| Crystal | Symmetry | Case | Theory | Remark | Result | lab value |
|---|---|---|---|---|---|---|
| spinel ZnFe2O4 | Fd-3m | - | PBE0 | the highest polar mode's | long-wavelength transverse optical (TO) phonon frequency 528 cm-1 | - |
| Cs3Cu2I5 | Pnma | - | DFT-PBE | - | theoretical lowest direct bandgap 2.33 eV | band gap 3.8 eV (single crystal) |
| paraelectric rubidium dihydrogen orthophosphate | I-42d | - | r2SCAN+rVV10 | - | volume per atom 12.7 A^3/atom | RbH2PO4 (Fdd2): volume 13.04 Å³/atom (diffraction) |
| alpha-calcium difluoride | - | - | rev-vdW-DF2 | - | longitudinal sound speed cl 6.59 km s⁻¹; shear sound velocity 3.59 km s⁻¹; Debye temperature TD 496 K | longitudinal speed of sound 6.68 km/s (fluorite, isotropic polycrystalline average), transverse speed of sound 3.665 km/s (fluorite, 295.5 K, Hill average of single-crystal constants, pulse ultrasonic), Debye temperature 474 K (fluorite, calorimetric) |
| post-perovskite CaPtO3 | - | - | SCAN | - | unit cell dimension a 3.131 Å; cell length b 9.874 Å; c 7.330 Å | a = 3.126, b = 9.92, c = 7.351 Å (diffraction, on the paper's own axes) |
| spinel CdCr2O4 | Fd-3m | - | revPBE | - | unit cell dimension a 8.737 Å | a = 8.589 Å (cubic spinel, single crystal, 10 K, x-ray diffraction) |
| PbB4O7 | Pmn21 | - | revTPSS | - | ΔHf -2.25 eV atom⁻¹ | formation enthalpy -2858 kJ/mol (298 K) |
| rock-salt BaS | Fm-3m | - | optB86b-vdW | - | rigidity modulus μ of the isotropic aggregate 25.8 GPa; E (polycrystalline average) 65.3 GPa; polycrystalline Poisson's ratio ν 0.264; single-crystal elastic constant C11 106 GPa; single-crystal elastic constant C12 16.4 GPa; single-crystal elastic constant C13 16.4 GPa | - |
| rocksalt calcium monosulfide | Fm-3m | - | DFT-r2SCAN | - | ΔHf -2.46 eV atom⁻¹ | formation enthalpy -2.5 eV/atom (cubic) |
| A15 trichromium silicide | - | - | vdW-DF2 | - | local spin moment on Cr 0.00 μ_B | - |
| PbF2 (plumbous fluoride) | Fm-3m | - | AM05 | - | long-wavelength transverse optical (TO) phonon frequency 96.7 cm-1 | zone-centre TO phonon 102 cm⁻¹ (fluorite, 298 K) |
| Pd2Ga | Pnma | - | DFT-PBEsol | - | ΔHf -0.67 eV atom⁻¹ | formation enthalpy -193.2 kJ/mol (powder, direct synthesis calorimetry) |
| Er-211 (Er-211) | - | - | DFT-HSE06 | 4f levels left out | theoretical band gap 3.77 eV | - |
| alpha-trilithium borate | - | - | revPBE | - | unit cell dimension a 3.362 Å; cell length b 9.301 Å; c 8.478 Å; lattice angle β 101.79 degrees | - |
| Ca2ZnSi2O7 | P-421m | - | revPBE+D3 | - | εs 11.4 | static permittivity 11 (polycrystal, microwave measurement) |
| GdPt2 | Fd-3m | - | PBE0 | in its own antiferromagnetic order | net magnetic moment μ 0.00 Bohr magnetons per atom | saturation moment per atom 2.26 μB |
| Fe2P-type Pt2Ge | P-62m | - | DFT-r2SCAN | - | ΔHf -0.36 eV atom⁻¹ | - |
| cubic Laves phase HfCo2 | - | - | DFT-r2SCAN | - | cohesive energy E_coh 5.56 eV atom⁻¹ | - |
| trippkeite copper(II) metaarsenite | - | - | rVV10, Reuss's bound, as under hydrostatic pressure | - | bulk modulus B 33 GPa | - |
| γ-caesium lead triiodide | - | - | vdW-DF-cx | - | unit cell dimension a 9.064 Å; cell length b 12.463 Å; c 8.200 Å | a = 10.434, b = 4.79, c = 17.761 Å (293 K, diffraction, on the paper's own axes) |
| wurtz-stannite CZSiS | - | - | DFT-PBE | - | ΔHf -0.56 eV atom⁻¹ | - |
| CaAlSiN3 (calcium aluminum silicon nitride) | Cc | - | PBE+D3 | - | theoretical band gap 3.40 eV | CaAlSiN3 (orthorhombic, Cmc21): band gap 4.91 eV |
| Li2GeO3 (lithium metagermanate) | Cmc21 | - | r2SCAN+rVV10 | - | εs 6.3 | static permittivity 9.5 (single crystal, SAW substrate) |
| YFe3 | R-3m | - | r2SCANh | - | unit cell dimension a 5.244 Å; c 24.510 Å | a = 5.133, c = 24.6 Å (PuNi3 type) |
| La5Si3 | I4/mcm | - | DFT-PBE | - | ΔHf -0.60 eV atom⁻¹ | - |
| wurtzite gallium mononitride | - | r2SCAN-optimized structure | DFT-HSE06 | - | theoretical lowest direct bandgap 3.20 eV | band gap 3.44 eV (wurtzite, 300 K) |
| tetragonal LaOCl | P4/nmm | - | rev-vdW-DF2 | - | volume per atom 19.3 A^3/atom | volume 19.46 Å³/atom (diffraction) |
| orthorhombic dicalcium germanide | - | - | DFT-PBE | - | volume per atom 28.2 A^3/atom | Ca2Ge (P63mc): volume 31.39 Å³/atom (diffraction) |
| Ca3Ga3TaSi2O14 (calcium tantalum gallium silicate) | P321 | - | vdW-DF-cx | - | single-crystal elastic constant C33 219 GPa; single-crystal elastic constant C44 30.8 GPa; single-crystal elastic constant C66 38.1 GPa | C33 225.1 GPa (impedance and pulse-echo), C44 41.7 GPa (296 K, at constant electric field), C66 40.6 GPa (impedance and pulse-echo) |
| Cs4Ge(P2Se6)2 | Pca21 | - | r2SCAN0 | - | volume per atom 34.2 A^3/atom | volume 32.01 Å³/atom (293 K, diffraction) |
| A15 Zr3Au | Pm-3n | - | PBE+D3 | - | ΔHf -0.39 eV atom⁻¹ | - |
| rocksalt lanthanum monophosphide | Fm-3m | - | vdW-DF-cx | - | theoretical band gap 0.00 eV | - |